Computed values

Task: estimate the LDA result for AgNi2VS4 (P-42m).
Answer: calculated bandgap energy 0.00 eV

Q: What does vdW-DF2 give for Ta4Al (Fmmm) (remark: doubtful: it includes the strain energy of another functional's geometry)?
A: The formation energy per atom is -0.03 eV/atom.
In the lab, Ta4Al (phase not stated) shows a formation enthalpy of -43.5 kJ/mol, or -0.0902 eV/atom (298 K, Knudsen effusion mass spectrometry).

Task: estimate the DD-r2SCANH result for tetragonal CH₄N₂Se (#113) (+2% biaxial strain in the (001) plane).
Answer: calculated bandgap energy 6.43 eV

Q: What does r2SCAN give for orthorhombic lithium magnesium iodide Li₂MgI₄ (#65)?
A: The formation energy per atom is -1.45 eV/atom.

Task: estimate the MS1 result for Ba2CaTaO6 (C2/m) (-1% biaxial strain in the (001) plane).
Answer: density of states within about 0.2 eV of the Fermi energy 0.936 states/eV per atom, ΔE vs. the undeformed cell 1.755 meV atom⁻¹ and ⟨σ∥⟩ (tension positive) -1.674 GPa

Q: What does PET-OMat-S+D3(BJ) (machine-learned potential) give for C5H5BrClN (Pca21) (at 2 GPa) (remark: doubtful: it relaxed to a cell whose proportions differ from the given one's by over 8%)?
A: The cell volume per atom is 11.1 Å³ per atom.
Experiment gives C5H5BrClN (Pca21) at ambient pressure a volume of 12.89 Å³/atom (297 K, diffraction).

Task: estimate the PBEsol result for AgCuCdSiSe4 (I-4) (remark: doubtful: the gap is so narrow that the bands may be inverted).
Answer: harmonic mean of the directional hole effective masses 0.132 mₑ

Q: What does OFR2 give for WC-type tungsten mononitride (+2.25% shear strain between [0001] and [1-100])?
A: The calculated bandgap energy is 0.00 eV.